Simulation summary

Formula; Symmetry; Case; Functional; Remark; Result; expt.
Rh3IrP4S4; R3; -; HSE06 hybrid DFT; -; "maximum phonon frequency at Γ (simulation cell) 492.0 1/cm; E_mix (ref. IrPS and RhPS, both P213) -0.507 meV per atom"; -
NaKN2Cl; C2/m; -; r2SCAN meta-GGA; -; "mean density of states in a window of roughly ±0.4 eV centred on E_F 0.446 states/eV per atom; maximum phonon frequency at Γ (simulation cell) 1912 1/cm; E_mix (ref. K2N2Cl and Na2N2Cl, both C2/m) 19.86 meV per atom"; -
AuRhNb; I4mm; -; RPA@r2SCAN; -; ΔE_f -0.33 eV per atom; -
ordered CdSe0.25Te0.75; Pm; (001) biaxial strain, ε = -0.5%; DFT (PBEsol); -; "E(ε) − E(0) 0.323 meV per atom; average of the two in-plane principal stresses (tension taken as positive) -0.317 GPa"; -
Pb7Sn3; C2/m; -; SevenNet-0 (machine-learned potential); without LO-TO splitting; top zone-centre optical mode 72 1/cm; -
ZnCa2NSb; P4/mmm; -; r2SCAN meta-GGA; -; lowest q = 0 optical phonon frequency ν_opt (minus sign if imaginary) 43.30 1/cm; -
Zn3BeSTe3; R3m; -; PET-MAD-S 1.6 (machine-learned potential); -; lowest q = 0 optical phonon frequency ν_opt (minus sign if imaginary) 66.20 1/cm; -
Cd2Mg3S2Te3; R3m; -1% biaxial strain in the (0001) plane; r2SCAN meta-GGA; -; lowest q = 0 optical phonon frequency ν_opt (minus sign if imaginary) 23.36 1/cm; -
wolframite-type gallium tantalate; P2/c; uniaxial strain ε = -0.5% along [100]; HSE06 hybrid DFT; -; computed band gap E_g 5.16 eV; unstrained GaTaO4 (P2/c): band gap = 4.61 eV (powder, diffuse reflectance)
Na2AuAs; Cmcm; -; DFT-LDA; doubtful: it includes the strain energy of another functional's geometry; ΔE_f -0.46 eV per atom; -
MgGe2I6; C2/m; -; rVV10; -; electron effective mass 0.40 m₀; -
BiGa2Rh4Nb4Sb; I-4; -; HSE06 hybrid DFT; -; V/N 18.6 Å^3/atom; -
AlSiO3; P-31m; -; HSE06 hybrid DFT; -; ΔE_f -2.81 eV per atom; -
AuSr2Sb; P4/mmm; -; PET-OMat-S (machine-learned potential); -; "isotropic shear modulus μ (Hill approximation) 20.03 GPa; VRH Young's modulus 50.61 GPa; structural energy difference relative to the Fm-3m form 73.04 meV per atom; Poisson's ratio (Hill) 0.264; polycrystalline longitudinal elastic wave velocity v_l 3.079 km s⁻¹; S-wave velocity of the polycrystalline material 1.745 km s⁻¹"; -
AgCdHgGaTe4; I-4; -; AM05; doubtful: the gap is so narrow that the bands may be crossed or inverted; computed band gap E_g 0.13 eV; -
B8 magnesium telluride; -; (0001) biaxial strain, ε = +1%; r2SCAN+D3(BJ)-ATM; without LO-TO splitting; top zone-centre optical mode 311 1/cm; -
Zn2CaO3; P63mc; -; rigid-ion Morse (force field); -; V/N 13.8 Å^3/atom; -
NbTa2Si3C6; P3m1; -; HSE12s; -; mean density of states in a window of roughly ±0.4 eV centred on E_F 0.237 states/eV per atom; -
Rb2PI5; I4mm; -; HISS; without LO-TO splitting; top zone-centre optical mode 359 1/cm; -
Ga3Al2As4Sb; R3m; -; PET-OMat-S+D3(BJ) (machine-learned potential); -; "lowest q = 0 optical phonon frequency ν_opt (minus sign if imaginary) 40.03 1/cm; orientation-averaged phonon thermal conductivity at room temperature 19.13 W/(m K); in-plane (⊥ c) lattice thermal conductivity at room temperature 21.51 W/(m K); c-axis lattice thermal conductivity at room temperature 14.37 W/(m K); average lattice thermal conductivity of the isotopically pure crystal at room temperature 19.39 W/(m K)"; -
Zn5MgO6; P-3m1; -; r2SCAN meta-GGA; -; "a-axis length 3.012 angstrom; c 14.74 angstrom; volumetric mass density 6.415 g/cc; mean distance to the closest neighbouring atom 2.125 angstrom; shortest Zn–neighbor distance in the first coordination shell 2.132 angstrom; longest Zn–neighbour distance in the first coordination sphere 2.141 angstrom"; -
PtHfSe3Te; P3m1; (0001) biaxial strain, ε = +0.75%; r2SCAN+D3(BJ); -; "a-axis length 3.829 angstrom; c 11.89 angstrom; volumetric mass density 8.121 g/cc; mean distance to the closest neighbouring atom 2.635 angstrom; shortest Pt–neighbor distance in the first coordination shell 2.565 angstrom; longest Pt–neighbour distance in the first coordination sphere 2.626 angstrom"; -
AgHfGe; P-6m2; -; r2SCAN meta-GGA; doubtful; ⟨v_F⟩ 3.092 10⁵ m/s; -
K3RbSeTe; R3m; -; r2SCAN meta-GGA; -; electron effective mass 0.33 m₀; -
T2-Al2MgC2; P-3m1; -; DFT (PBEsol); -; "orientation-averaged phonon thermal conductivity at room temperature 18.60 W/(m K); in-plane (⊥ c) lattice thermal conductivity at room temperature 20.63 W/(m K); c-axis lattice thermal conductivity at room temperature 14.55 W/(m K); average lattice thermal conductivity of the isotopically pure crystal at room temperature 19.11 W/(m K)"; -
CoSn2; I4/mcm; -; DFT (PBEsol); -; "ab-plane electron-phonon resistivity at room temperature 10.77 micro-ohm cm; phonon contribution to the c-axis resistivity at room temperature 23.39 micro-ohm cm; λ_ep 0.243; average distance an electron travels between collisions at room temperature 11.63 nm"; -
Zr2CuSb3; P-4m2; -; DFT (PBEsol); -; "elastic modulus C33 170.2 GPa; elastic modulus C44 41.30 GPa; Poisson's ratio (Hill) 0.291; polycrystalline longitudinal elastic wave velocity v_l 4.650 km s⁻¹; S-wave velocity of the polycrystalline material 2.526 km s⁻¹; Debye temperature Θ_D from the average sound velocity 302.0 K"; -
TiCu2Ga; Fm-3m; -; HSE06 hybrid DFT; -; "mean density of states in a window of roughly ±0.2 eV centred on E_F 0.321 states/eV per atom; ⟨v_F⟩ 6.642 10⁵ m/s"; -
potassium aluminate (KAlO2); I-42d; -; r2SCAN meta-GGA; -; "volumetric mass density 2.836 g/cc; mean distance to the closest neighbouring atom 2.006 angstrom; a-axis length 5.467 angstrom; c 7.685 angstrom; mean nearest-neighbour (NN) distance of potassium for a coordination number of 4 2.750 angstrom"; -
Pb4S2SeTe; C2/m; -; PET-OMat-S (machine-learned potential); -; "isotropic shear modulus μ (Hill approximation) 21.83 GPa; VRH Young's modulus 56.74 GPa; Poisson's ratio (Hill) 0.299; polycrystalline longitudinal elastic wave velocity v_l 3.152 km s⁻¹; S-wave velocity of the polycrystalline material 1.687 km s⁻¹; Debye temperature Θ_D from the average sound velocity 181.1 K"; -
Ga2MoWO8F2; P-4m2; +0.8% uniaxial strain along [100]; HSE06 hybrid DFT; -; V/N 13.2 Å^3/atom; -
LiH2N; P-421m; -; r2SCAN+D3(BJ); -; ΔE_f -0.61 eV per atom; LiH2N (tetragonal, I-4): formation enthalpy = -0.472 eV/atom (298 K)